First-principles data

- AgAuF₈Na₂ [Fmmm, no. 69]: MS0 (remark: doubtful) electron effective mass m* 2.21 m₀
- K2BaMoWO8 [R3m]: r2SCAN-L cell volume per atom 17.2 Å³/atom
- GeO₃Zn [Amm2, no. 38], uniaxial strain ∥ [010]: +1%: PBEsol cell volume per atom 14.3 Å³/atom
- AgLiNaSb [F4̄3m, no. 216]: PBEsol wavenumber of the lowest-lying optical phonon at the Brillouin zone centre (negative if imaginary) 92.26 cm⁻¹
- CuTe₂Ti₆ [P6̄2m, no. 189]: HSE06 cell volume per atom 17.4 Å³/atom
- Hg₂MgTe₃ [Cmc2₁, no. 36]: r²SCAN formation energy -0.47 eV/atom
- As₄BeMgPb₂ [I4̄, no. 82]: PBEsol C44 31.08 GPa, Poisson's ratio (Hill) 0.307, polycrystalline P-wave velocity 3.714 km s⁻¹, aggregate shear-wave velocity V_S 1.959 km s⁻¹, θ_D^el 220.7 K
- B2NP [R3m], +3% biaxial strain in the (10-10) plane: HSE06 lattice parameter c 14.81 angstrom, crystal density 3.033 g/cm3, ⟨d_NN⟩ 1.690 angstrom, smallest first-neighbour distance of boron 1.607 angstrom, distance from B to its farthest first-shell neighbor 2.023 angstrom, perpendicular strain ε_⊥ along the (101̄0) normal -0.934 %
- Ge₃SiTa₄Ti₄ [Amm2, no. 38], (100) in-plane biaxial strain of +2.4%, no out-of-plane cell relaxation: r²SCAN electronic DOS in a window of about ±0.4 eV centered on the Fermi energy 0.587 states/eV per atom, E_strain 23.70 meV per atom, average in-plane stress (σ_xx + σ_yy)/2 (tensile > 0) 8.829 GPa
- Ti [P6/mmm], +1.2% uniaxial strain along [1-100]: HSE06 cell volume per atom 17.0 Å³/atom [expt.: unstrained Ti (P63/mmc): volume 17.66 Å³/atom (diffraction)]
- Nb2N [R-3m]: PBEsol+DMFT maximum long-time d-shell magnetic moment in the paramagnetic phase 0.084 μ_B, highest instantaneous on-site magnetic moment of the d electrons 1.682 μ_B, quasiparticle mass renormalization 1.108
- NaYRuH6 [F-43m]: HSE06 (remark: doubtful: it includes the strain energy of another functional's geometry) formation energy -0.63 eV/atom